DFT results

With LAK, we obtain for monoclinic Pb₂TeO₅ (C2/m) a mean atomic volume of 18 Å³ per atom. Experimentally, Pb2TeO5 (Cc) has a volume of 14.62 Å³/atom (diffraction).
Calculations on In2ScAlO6 (I4/m) (at 4 GPa) with PET-OMAD-S (machine-learned potential) yield a mean atomic volume of 11 Å³ per atom.
With PBE, we obtain for rhombohedral Al₃Ga₂P₄As (R3m) a mean atomic volume of 21 Å³ per atom.
Calculations on rhombohedral GeSi₆ (R3m) with CHGNet 0.3.0 (machine-learned potential) yield a mean atomic volume of 21 Å³ per atom.